Calculated properties

Q: What does LDA give for a substitutional Ni impurity at the Cu site in monoclinic Cu2In2Sb in C2/m, monoclinic (1 out of 12)?
A: The density of states within about 0.4 eV of the Fermi level is 0.391 states/eV per atom.

Q: What does r2SCAN give for a neutral Mg vacancy (site 1 of 2) in Mg3La4 in Cmmm (28-atom cell)?
A: The density of states within about 0.4 eV of the Fermi level is 1.274 states/eV per atom.

Q: What does mBJ give for a substitutional S impurity at the O site (4-fold site) in orthorhombic strontium orthostannate in Cmce, orthorhombic (1 out of 16)?
A: The theoretical widest gap near the Fermi level is 3.812 eV and the theoretical gap between filled and empty levels is 3.812 eV.
In the lab, undoped Sr2SnO4 (Cmce) shows an optical gap of 4.6 eV (roughly, at an unstated temperature, by optical absorption).

Q: What does r2SCAN give for the (010) facet of monoclinic PdNi3 in C2/m, monoclinic (film 5.2 angstroms in thickness)?
A: The density of states within about 0.2 eV of the Fermi level is 0.825 states/eV per atom, the spin polarisation near the Fermi level is -70.87 % and the largest spin moment on one atom is 1.091 μB.

Q: What does SevenNet-l3i5 (machine-learned potential) give for the (0001) facet of C40 chromium disilicide in P6222, hexagonal (film 6.3 angstroms in thickness)?
A: The surface energy is 1.47 J/m2.

Task: estimate the PBEsol result for monoclinic Rh4CuNiAl6 in C2/m, monoclinic.
Answer: theoretical band gap 0.00 eV

Task: estimate the HISS result for Fe substituting for Ni (next to 9 Ni and 3 Pt) in Pt3Ni5 in C2/m (1 in 15).
Answer: density of states within about 0.4 eV of the Fermi level 0.285 states/eV per atom, spin polarisation near the Fermi level -14.94 %, net spin moment of the cell 18.92 μB and largest spin moment on one atom 3.541 μB

Q: What does PBEsol give for a substitutional Mn impurity at the Mo site in tetragonal TaMoN in P4/nmm, tetragonal (1 out of 8)?
A: The substitution energy is 0.22 eV.